First-principles data

In experiments on GaRu (Pm-3m), the formation enthalpy is -70.8 kJ/mol, or -0.3669 eV/atom (powder, high-temperature direct synthesis calorimetry). When B2 GaRu (space group Pm3̄m) is calculated with r²SCAN+rVV10, the ΔHf is -0.34 eV/atom.

When the (010) surface plane of Dy₂GeMgO₆ (space group P2₁/c) (against: GaAs) is calculated with r²SCAN (remark: 4f levels left out), the semilocal ionization energy is 7.08 eV and the electron affinity χ from a semilocal functional is 1.37 eV.

When the (211) surface plane of SiW₂ (space group I4/mcm) is calculated with r²SCAN (remark: on (211), with the saddle 0.54 eV below the gas), the r2SCAN E_act for surface dissociation of H₂O (gas-phase initial state) is 0.00 eV.

We ran r²SCAN on the (0001) surface of BeMoN2 (space group R3m) (remark: may be polar) and found that its E_surf is 2.32 J m⁻².

When the (023) surface plane of GeHf₃Si₅ (space group Cmcm) is calculated with r²SCAN, the workfunction is 4.81 eV.

When the (001) surface plane of Bi₂MoO₁₂PbV₂ (space group P4̄) is calculated with r²SCAN, the E_surf is 0.33 J m⁻².

When the (110) surface plane of N₅TiW₂ (space group Cmcm) is calculated with r²SCAN, the E_surf is 0.96 J m⁻².

When LiB3N (space group P-3m1) is calculated with r²SCANh, the volume per atom is 7.8 Å³/atom.

When BaF₆Hg₂ (space group I4/mmm) (element: F, temperature: 800, vacancies: 0) is calculated with PET-MAD corrected by r²SCAN+U, by classical dynamics, the log₁₀ of the MD-simulated 800 K F self-diffusivity D* (defect-free lattice, DFT-corrected machine-learning potential, may be an upper limit) is -4.90 cm²/s, the log₁₀ of the 800 K F ionic conductivity σ (defect-free lattice, may be an upper limit) is 0.56 log₁₀ of S/cm and the activation energy of fluorine self-diffusion in the defect-free crystal from molecular dynamics with a DFT-corrected interatomic potential is 0.30 eV.

When Nb2AuC (space group R-3m) is calculated with r²SCAN, the volume per atom is 15.0 Å³/atom.

When the (010) surface plane of B₂O₆S (space group Cc) is calculated with r²SCAN+rVV10, the ionization energy is 8.64 eV.

We ran r²SCAN on Al₈F₄₈InK₈Na₇Rb₈ (space group Fm3̄m) and found that its bulk modulus K is 51 GPa.

When β-GaSe (space group P63/mmc) (temperature: 300, carriers: holes, doping: 19) is calculated with phonons at Γ and the response to a field (r²SCAN+rVV10), the static dielectric constant εs (AMSET input) is 9.0 and the effective polar optical phonon energy is 31 meV.

When Na6O(PO4)(OH) (space group P213) is calculated with r²SCAN, the magnetization M is 0.00 μB/atom.

We ran r²SCAN on Ca₂Mg₃NiO₂₄Pb₂Sr₄W₄ (space group P1̄) (remark: the magnetic order is undecided) and found that its energy change from FM to the most stable non-FM ordering is 0.0 meV per magnetic atom.

When the (401̄) surface plane of CaNSr (space group C2/m) is calculated with r²SCAN+rVV10, the workfunction is 2.66 eV.

We ran r²SCAN+rVV10 on Br₂IZr (space group C2) and found that its volume per atom is 32.9 Å³/atom.

We ran r²SCAN on AsGaTa (space group I4/mmm) and found that its density ρ is 10.72 g/cm³, its decomposition energy (negative if stable) is 120 meV per atom, its cohesive energy is 4.91 eV/atom and its electronic DOS g(EF) is 0.32 per eV per atom.

We ran HSE06 on IrMg₆O₃₀SbSn₁₀ (space group Cm) and found that its volume per atom is 12.8 Å³/atom.

Experimentally, Ni3O8V2 (Cmce) has an ordered moment of 2.28 μB (single crystal, for Ni, 0.1 K, single-crystal neutron diffraction). When Ni₃O₈V₂ (space group Pmna) is calculated with r²SCAN+U (remark: the magnetic order is undecided), the largest atomic magnetic moment is 1.68 μ_B, the saturation magnetisation μ_0M_s is 0.17 T and the energy change from FM to the most stable non-FM ordering is 0.0 meV per magnetic atom.

We ran r²SCAN on ScNiAs (space group P63/mmc) and found that its magnetization M is 0.00 μB/atom.

When C₆MoNb₅ (space group Pmma) is calculated with r²SCAN, the modulus of rigidity is 173 GPa and the elastic modulus (E) is 438 GPa.

When the (101̄4) surface plane of CHfZr (space group R3m) is calculated with r²SCAN, the E_surf is 1.88 J m⁻².

When AlCl₄IK₂ (space group Pbcm) is calculated with r²SCAN+rVV10, the magnetization M is 0.00 μB/atom.